Simulation summary

Ag3 Cu3 Ti2 (#11), 2 + 2 superlattice by EAM (force field) => bulk elastic modulus 114 GPa
Al4 Os1 Ru1 (#26), 1 + 1 superlattice by PBEsol => bulk elastic modulus 182 GPa
ordered TiNiSi0.5Ge0.5 (#26), 4 + 4 superlattice by PET-OMat-S (machine-learned potential) => bulk elastic modulus 160 GPa
Bi1 Ca2 Cu2 Sb1 (#115), 1 + 1 superlattice by PBEsol => bulk elastic modulus 59 GPa
ordered WSi0.5Ge1.5 (#38) by PET-MAD-S 1.6 (machine-learned potential) => bulk elastic modulus 182 GPa
Co3 Ir3 Ti2 (#166), 1 + 1 superlattice by SevenNet-l3i5 (machine-learned potential) => bulk elastic modulus 231 GPa
zinc-blende scandium(III) nitride (#216) by LDA => bulk elastic modulus 158 GPa [experimental value: ScN (Fm-3m): bulk modulus 221 GPa (powder, synchrotron XRD in a diamond anvil cell to 53.9 GPa)]
ordered NbCoSi0.5Ge0.5 (#26), 4 + 4 superlattice by MACE-MPA-0 (machine-learned potential) => bulk elastic modulus 229 GPa
Au2 Ta3 W3 (#155), 1 + 1 superlattice by PBEsol => bulk elastic modulus 250 GPa
Cu1 La1 Si1 (#194) by MACE-MPA-0 (machine-learned potential) => bulk elastic modulus 64 GPa
Ba1 Mg1 Sr2 (#99) by MACE-MPA-0 (machine-learned potential) => bulk elastic modulus 15 GPa
PdTeSe (P-3m1), 2 + 2 superlattice by r2SCAN+D3(BJ) => bulk elastic modulus 60 GPa
Au2 Fr1 K1 Te2 (#164) by PBEsol => bulk elastic modulus 32 GPa
Co1 Mn2 Ni1 Si2 (#14), 2 + 2 superlattice by PET-OMat-S (machine-learned potential) => bulk elastic modulus 156 GPa
Ag1 Fe1 Pd2 (#123) by EAM (force field) => bulk elastic modulus 153 GPa
Bi1 Gd4 O4 Sb1 (#59), 2 + 2 superlattice by MACE-MPA-0 (machine-learned potential) => bulk elastic modulus 74 GPa
Ir1 Rh1 Si2 (#11), 1 + 1 superlattice by PET-OMat-S (machine-learned potential) => bulk elastic modulus 200 GPa
C1 N1 O2 Ti4 (#123), 1 + 1 superlattice by SevenNet-0 (machine-learned potential) => bulk elastic modulus 215 GPa
NiGe2 (Fm-3m) by PBEsol => bulk elastic modulus 124 GPa
Fe1 Mn1 P4 W2 (#164), 1 + 1 superlattice by PET-OMat-S (machine-learned potential) => bulk elastic modulus 180 GPa
Mo3 Si2 V3 (#148), 2 + 2 superlattice by PET-OMAD-S (machine-learned potential) => bulk elastic modulus 220 GPa
Au2 Cu3 Zn3 (#59), 2 + 2 superlattice by PET-OMat-S (machine-learned potential) => bulk elastic modulus 116 GPa
Cd1 Mg1 N1 Sc1 (#10), 1 + 1 superlattice by PET-MAD-S 1.6 (machine-learned potential) => bulk elastic modulus 64 GPa
Ag1 Au1 Br2 Cu1 I2 (#81), 2 + 2 superlattice by MACE-MPA-0 (machine-learned potential) (remark: doubtful: it relaxed to a cell whose proportions differ from the given one's by over 8%) => bulk elastic modulus 11 GPa